At the AM05 level, Au4Ga7Al [Amm2] shows a DOS within ~0.4 eV of EF of 0.283 states/eV per atom.
According to DFT-PBE, C1 Ge2 Si3 (100) [I-4m2] (film 3.6 angstroms in thickness) has a valence band maximum below the vacuum level of 4.29 eV.
According to WC, a sheet of Si3H (with Br for the outermost H) has an electron affinity (EA) of 4.37 eV.
At the DFT-PBEsol level, the (100) surface of Zn5Se4Te [I-4m2] (6.1 Å film) shows a ⟨dNN⟩ of 2.419 angstrom, a vertical distance between the film's topmost and bottommost nuclei of 4.643 angstrom and a minimum atomic pair distance r_min of 2.389 angstrom.
Experiment gives Cr1 Ge3 La1 (P63/mmc) an ordered moment of 1.25 μB (hexagonal BaNiO3-type, for Cr). According to DFT-r2SCAN, Cr1 Ge3 La1 [P6_3/mmc] has a DOS within ~0.4 eV of EF of 0.377 states/eV per atom, a near-EF spin polarization of 26.47 % and a largest local spin magnetic moment μ_spin of 2.529 μ_B.
According to WC, hcp Li [P6_3/mmc] has a DOS within ~0.4 eV of EF of 0.461 states/eV per atom.
According to DFT-r2SCAN, a neutral Pt antisite on the Si site (Pt_Si) in Ge1 Pt4 Si1 [Cmmm] (24-atom supercell) has a DOS within ~0.4 eV of EF of 0.371 states/eV per atom.
According to PET-MAD-S 1.6+D3(BJ) (machine-learned potential), a two-dimensional crystal of In1 Te1 [P6_3/mmc] (3L) has a cleavage energy Ecl of 0.30 J/m2.
At the DFT-PBE level, Hf1 O4 Zr1 (010) [Cmmm] (film 3.5 angstroms in thickness) shows a ⟨dNN⟩ of 2.060 angstrom, a vertical distance between the film's topmost and bottommost nuclei of 2.576 angstrom and a minimum atomic pair distance r_min of 2.048 angstrom.
According to DFT (LDA), the (100) surface of TaWMo [Fmm2] (6.3 Å film) has a ⟨dNN⟩ of 2.574 angstrom, a vertical distance between the film's topmost and bottommost nuclei of 4.763 angstrom and a minimum atomic pair distance r_min of 2.531 angstrom.
According to PBE+D3(BJ), a two-dimensional crystal of Mo1 S4 W1 [C2/m] (4L) has an electron affinity (EA) of 4.23 eV.
When MgTe (P63mc) is measured, the formation enthalpy is -209.2 kJ/mol (wurtzite, 298 K). According to PET-OMAD-S (machine-learned potential), wurtzite MgTe has an E_form of -0.83 eV per atom.
At the PBE+D3(BJ) level, I substituting for Se (site 4 of 4) in TaSSe [P3m1] (1 in 12) (remark: doubtful) shows a DOS within ~0.4 eV of EF of 0.612 states/eV per atom.
According to DFT-PBEsol, η-AuSn4 (001) [Ccce] (film 6.4 angstroms in thickness) has an E_vac − EF of 4.12 eV.
According to DFT-PBEsol, B incorporated on the Si sublattice (B_Si) (site 1 of 5) in C1 Si5 [P-6m2] (doped with 10% boron) has a DOS within ~0.4 eV of EF of 0.183 states/eV per atom.
According to revPBE, Ca3 Ga8 [Immm] has a DOS within ~0.4 eV of EF of 0.340 states/eV per atom.
At the DFT-PBEsol level, the (001) surface of AgCu6 [C2/m] (11.5 Å film) shows an E_vac − EF of 4.35 eV.
At the DFT-PBE level, a neutral P antisite on the In site (P_In) (next to 1 P and 3 Sb) in In2 P1 Sb1 [P3m1] (36-atom cell, μi = μi(pure element)) shows a defect formation energy of 1.42 eV.
At the HSEsol level, a two-dimensional crystal of C (remark: doubtful) shows an E_vac − EF of 4.36 eV.
At the optB86b-vdW level, a neutral missing Si atom (v_Si) (site 3 of 4) in Ge1 Si2 [P-1] (24-atom supercell) (remark: doubtful) shows a total magnetization of the cell of 0.110 μ_B and a largest local spin magnetic moment μ_spin of 0.016 μ_B.
According to PBE+D3, Sn incorporated on the As sublattice (Sn_As) in As1 In4 P3 [Amm2] (1 out of 4) has a theoretical energy separation between the highest filled and lowest empty states of 0.000 eV.
At the PW91 level, a neutral missing Si atom (v_Si) in B1 Li1 O4 Si1 [I-4] (35-atom cell, μi = μi(pure element)) (remark: doubtful: it includes the strain energy of another functional's geometry) shows a defect formation energy of 13.83 eV.
According to WC, α-Li2O (111) (film 10.6 angstroms in thickness) (remark: doubtful: it includes the strain energy of another functional's geometry) has a γ_surf of 0.59 J/m2.
At the DFT (LDA) level, C1 Ge5 Si2 [P3m1] (remark: doubtful) shows a DOS within ~0.2 eV of EF of 0.104 states/eV per atom.